First-principles data

| formula | symmetry | case | theory | result | expt. |
|---|---|---|---|---|---|
| V4AlC3 MAX phase | P63/mmc | - | a learned potential, at 300 K with vibrations, on a structure that the potential relaxed and DFT didn't | V(300 K) from an ML potential including phonons 10.48 Å3/atom | - |
| monoclinic ZrTi5N6 | C2/m, #12 | - | DFT-r2SCAN | K0 284 GPa | - |
| sinoite (Si2ON2) | - | (100) facet | DFT-r2SCAN | surface energy per unit area 2.72 J/m2 | - |
| corundum-type V2O3 | R-3c, #167 | - | DFT-HSE06 | E_f -2.77 eV atom⁻¹ | formation enthalpy = -1210 kJ/mol (298 K) |
| FeAl | P4/mmm | - | DFT-r2SCAN | atomic volume 12.8 Å3/atom | FeAl (Pm-3m): volume = 12.32 Å³/atom (diffraction) |
| tetragonal W2Al (105) | I4/mmm, #139 | - | DFT-r2SCAN | surface energy per unit area 2.69 J/m2 | - |
| perovskite CaNbO3 (100) | - | - | DFT-PBEsol | WF 2.92 eV | - |
| orthorhombic Sc2Ni3Ge5 | Cmc21, #36 | - | DFT-r2SCAN | G-modulus 54 GPa; elastic modulus (E) 141 GPa | - |